We ran PBE+D3(BJ) on a substitutional Sb impurity at the Cd site (SbCd) in CdCl2 (space group R-3m) (25% Sb-doped) and found that its net spin magnetisation per cell is 1 μ_B and its max. atomic spin moment m_s is 0.369 μ_B.
When a substitutional vanadium impurity at the Ti site (next to 4 C and 2 N) in Ti4C3N (space group Pm-3m) (site fraction 1/16) is calculated with LDA, the near-Fermi-level density of states (DOS, window half-width ≈ 0.4 eV) is 0.274 states/eV per atom.
When a (10-10) slab of WTiN2 (space group P-3m1) (4.9 Å slab) is calculated with PBE, the WF is 4.27 eV.
We ran HSE06@PBE on the (110) surface of CsTlClBr (space group P4mm) (13.7 Å film) and found that its theoretical E_g^dir is 4.093 eV.
We ran revPBE on a (11-20) slab of Ga2PAs (space group P3m1) (7.8 Å slab) (remark: doubtful: it includes the strain energy of another functional's geometry) and found that its surface energy per unit area is 0.47 J/m².
When a two-dimensional (2D) nanosheet of HfS3 (space group P2_1/m) (2-layer-thick film) is calculated with HSE06@PBE, the theoretical E_g^dir is 2.060 eV. Experimentally, HfS3 (monoclinic ZrSe3-type, P21/m) has a smallest direct gap of 2.3 eV (nanostructure, UV-vis-NIR absorption).
We ran HSE06@PBE on a neutral native Te interstitial (Te(i)) in GeSb2Se2Te2 (space group R3m) (simulation box of 28 atoms) and found that its theoretical widest gap in the density of states around E_F is 0.325 eV and its theoretical occupied-unoccupied gap is 0.325 eV.
When InAl2As3 (space group I-4m2) is calculated with LDA, the mean atomic volume is 24.0 Å^3/atom.